Simulation summary

crystal; space group; system; experiment; theory; calculated E_g^dir [eV]
NaAuC2; P4/mmm; -; -; DFT-HSE06; 2.201
InCu3O2; Cmce; -; -; HISS; 1.248
TaMoReSe6; Cm; 2D sheet, 1-layer; -; optB88-vdW; 0.985
La2SnSe5; Pbam; (100) surface plane, t_film = 4.0 Å; -; DFT-PBEsol; 0.898
Cs2CaF4; I4/mmm; (001) surface plane, t_film = 7.4 Å; -; DFT-HSE06; 6.872
V2MoO6; P42/mnm; (101) surface plane, t_film = 8.1 Å; -; DFT-HSE06; 0.434
MgZn2N2; P-3m1; (11-20) surface plane, t_film = 6.6 Å; -; DFT-HSE06; 1.860
ordered Cd0.5Zn0.5S0.5Se0.5; Pmn21; -; Cd0.5Zn0.5S0.5Se0.5 (wurtzite, P63mc): band gap 2.45 eV (film, 300 K, optical transmission); DFT-HSE06; 2.212
K2PtH4; P42/mnm; (100) surface plane, t_film = 11.1 Å; -; DFT-PBEsol; 3.121
O3-NiO2; -; 2D sheet, layer count 2; -; DFT (LDA); 1.332
Ag2HgGeSSe3; Cm; (010) surface, 8.3 Å film; -; DFT-PBEsol; 1.343
LaBiO3; Pnma; (100) surface plane, t_film = 12.9 Å; -; DFT (LDA); 2.479
Sr2SbSnP; P21/m; (010) surface plane, t_film = 4.4 Å; -; HISS; 1.215
PbZrF6; Cmme; (110) surface plane, t_film = 12.5 Å; -; DFT-HSE06; 6.766
YCuO3; Pbcm; -; -; GW (G₀W₀@r2SCAN); 2.895
Mg2Al2Se5; P-3m1; 2D sheet, 1-layer; -; r2SCAN+D3(BJ); 2.034